(110)-oriented Si surface [No. 12], slab thickness 13.9 Å, H-passivated / HSE06@PBE / theoretical E<sub>g</sub>: 1.6 eV; vs measured: bulk Si (adamantine, Fd-3m): band gap = 1.12 eV (300 K)
(111)-oriented PdAl<sub>2</sub> surface [No. 225], 13.7 Å thick film / GGA-PBE / theoretical E<sub>g</sub>: 0.0 eV
GeC [No. 166] / PBE0 / theoretical E<sub>g</sub>: 1.8 eV
(001)-oriented rock-salt KH surface, 22.4 Å thick film / r2SCAN+D3(BJ) (remark: doubtful: the cell, or its vacuum, may be too small for this result) / theoretical E<sub>g</sub>: 3.6 eV
Fe<sub>2</sub>Ni<sub>3</sub> [No. 71] / WC / theoretical E<sub>g</sub>: 0.0 eV
(001)-oriented rock-salt NaH surface, 12.0 Å thick film / GGA-PBE / theoretical E<sub>g</sub>: 3.3 eV
(110)-oriented MoSi2-type FeAl<sub>2</sub> surface, 8.4 Å thick film / LDA (remark: doubtful) / theoretical E<sub>g</sub>: 0.0 eV
Na<sub>2</sub>SbPN<sub>4</sub> [No. 82] / LDA / theoretical E<sub>g</sub>: 2.5 eV
(10-10)-oriented Ge<sub>3</sub>Si surface [No. 186], slab thickness 3.4 Å, H-passivated / HSE06@PBE / theoretical E<sub>g</sub>: 2.4 eV
(100)-oriented Cs<sub>2</sub>SnBrCl<sub>5</sub> surface [No. 107], 3.7 Å thick film / GGA-PBEsol / theoretical E<sub>g</sub>: 2.8 eV
Ge2Si [Imma], (100) surface, 5.9 Å film, hydrogen-capped / HSE06@PBE / theoretical E<sub>g</sub>: 2.2 eV
(001)-oriented GeSiO<sub>4</sub> surface [No. 4], 21.1 Å thick film / PBE+D3(BJ) / theoretical E<sub>g</sub>: 2.9 eV
(110)-oriented Ni<sub>2</sub>AuSn surface [No. 225], 6.5 Å thick film / GGA-PBE / theoretical E<sub>g</sub>: 0.0 eV
(110)-oriented In surface [No. 229], 13.4 Å thick film / LDA (VWN) / theoretical E<sub>g</sub>: 0.0 eV; vs measured: bulk In (I4/mmm): band gap = 0 eV (a metal, no gap)
Ga2Al2NAsP2 [Pm] / GGA-PBE / theoretical E<sub>g</sub>: 0.0 eV
(100)-oriented MgTe<sub>3</sub> surface [No. 113], 7.8 Å thick film / HSE (remark: doubtful: the cells may differ in a second way, such as a distortion that only some of them made, so their differences needn't come from the stated change) / theoretical E<sub>g</sub>: 1.2 eV